Computed values

## SrSi<sub>2</sub> in No. 212, temperature: 300
r2SCAN results
remark: without scattering by electrons
max. principal κ<sub>L</sub> (300 K, BTE, r2SCAN): 3.09 W m⁻¹ K⁻¹
κ<sub>L</sub> (avg., isotopically pure, 300 K, r2SCAN-BTE): 3.11 W m⁻¹ K⁻¹
κ<sub>lat</sub> along the a axis at 300 K from the phonon Boltzmann equation in r2SCAN: 3.09 W m⁻¹ K⁻¹
r2SCAN lattice thermal conductivity κ<sub>L</sub> in the b direction at 300 K from the phonon Boltzmann equation: 3.09 W m⁻¹ K⁻¹
κ<sub>L</sub>,c(300 K) from DFT (r2SCAN) + phonon BTE: 3.09 W m⁻¹ K⁻¹
experiment: thermal conductivity 5.1 W/(m K) (polycrystal, 295 K, less the electrons' part, heat-pulse method)